B2NAs [P-6m2] by HSE06 => calculated band gap 0.00 eV
MoVSe4, two-dimensional crystal by vdW-DF-cx => calculated band gap 0.00 eV
V2C (divanadium carbide) [P-3m1] by PBE => density of states within about 0.2 eV of the Fermi level 0.533 states/eV per atom, mean Fermi velocity 2.109 10⁵ m/s
SnMo2WTe8, two-dimensional crystal by PBE+D3(BJ) (remark: doubtful) => work function 4.55 eV
WMoO6, sheet, +2.4% uniaxial strain along a shortest lattice vector by MACE-MPA-0 (machine-learned potential) => energy relative to the unstrained cell 5.290 meV/atom, uniaxial stress, positive in tension 3.907 N/m
In4SbBi3 [Amm2], +0.8% uniaxial strain along [010] by PBEsol => volume 28.9 Å³/atom
Ge2SSe [R-3m] by PBE => shear modulus (Hill average) 47.10 GPa, Young's modulus (Hill average) 112.5 GPa, elastic constant C11 120.1 GPa, elastic constant C12 25.41 GPa, elastic constant C13 38.69 GPa, elastic constant C33 105.6 GPa
FePd (iron palladium) [Pm-3m], at 3 GPa by LDA (remark: not the ground state) => density of states within about 0.2 eV of the Fermi level 1.483 states/eV per atom, mean Fermi velocity 2.690 10⁵ m/s, spin polarisation near the Fermi level -87.10 %, largest spin moment on one atom 2.841 μB [experimental value: FePd (CuAuI type, P4/mmm) at ambient pressure: ordered moment = 2.85 μB (for Fe)]
beta-BiI [C2/m], -0.5% biaxial strain in the (100) plane by HSE06@PBE => calculated smallest direct gap 1.211 eV [experimental value: BiI (C2/m): band gap = 0.14 eV (ARPES on cleaved)]
ordered InSe0.25S0.75 [P3m1] by r2SCAN+D3(BJ) => lattice constant a 3.908 Å, lattice constant c 16.48 Å, density 4.835 g/cm³, mean distance to the nearest neighbour 2.552 Å
NbTiSi4 [Amm2] by PBEsol => formation energy -0.59 eV/atom
Co2RuSi6 [P-3m1], +3% uniaxial strain along [0001] by PBE => density of states within about 0.2 eV of the Fermi level 0.329 states/eV per atom